compound  symmetry  case  method  volume [Å³/atom]  observed
NaRhBr6  R-3  -  PBEsol  26.4  -
MgLiVO₄  Cmcm  under an applied pressure of 2.5 GPa  LDA+U  10.2  MgLiVO4 (Cmcm) at ambient pressure: volume 10.80 Å³/atom (293 K, diffraction)
Na3As-type Na₃Sb  -  -  CHGNet 0.3.0 (machine-learned potential)  30.4  volume 29.48 Å³/atom (diffraction)
ZnC₄H₄Se₃S  P1  -  PBEsol  17.7  -